Calculated properties

Crystal  Symmetry  Functional  Cell volume per atom [A^3/atom]  experimental value
K₃WO₅  Pnma, orthorhombic  r2SCAN+U  20  -
Cs₃B₃Te₂Se₄  C2/c, monoclinic  r2SCAN+rVV10  31  -
Y₂ZnSe₄ spinel  -  r2SCAN+rVV10  27  -
RhVO4  C2/m  r2SCAN+U  12  -
cubic SrVO₃  -  r²SCAN  11  volume = 11.35 Å³/atom (diffraction)
Hf₃Os₂Sn₂  I4/mmm, tetragonal  r²SCAN  20  -
Sc₅CN₄  I4/m, tetragonal  r²SCAN  12  -
Li₃Pd₂  I4/mmm, tetragonal  r2SCAN+D4  13  -
Pt₄Bi₃Sb₅  P1, triclinic  r²SCAN  24  -
FeTaO₄  I4₁md, tetragonal  r2SCAN+U  11  -
Ba₈Zr₃TiSe₂S₁₄  P4mm, tetragonal  vdW-DF3-opt2  28  -
KAg₂SbS₄  I4̄2m, tetragonal  r2SCAN+rVV10  25  volume = 25.01 Å³/atom (diffraction)
NiWO₄  P2/c, monoclinic  r²SCAN  11  volume = 10.65 Å³/atom (diffraction)
LiTa₃Os₄  I4₁/amd, tetragonal  r²SCAN  15  -
NaAgMgSiO₄  Pc, monoclinic  r²SCAN  13  -
SmPt4In  F-43m  r²SCAN  18  -
Ag₂HfI₆  Fdd2, orthorhombic  r2SCAN+rVV10  36  -
CaLaAlSiO₆  F4̄3m, cubic  r²SCAN  10  -
Cs₂AcF₅  Cmcm, orthorhombic  PBE0  22  -
ZnSn₃O₇  P2/m, monoclinic  HSE  13  -
Ti₃NbC₃N  Pm3̄m, cubic  r²SCAN  10  -
Nb₂VSe₄  P2₁/m, monoclinic  r²SCAN  22  -
LiDyO₂  P2₁/c, monoclinic  r²SCAN  13  volume = 13.18 Å³/atom (diffraction)
Ba₂As₇Br  P2₁/m, monoclinic  r²SCAN  30  -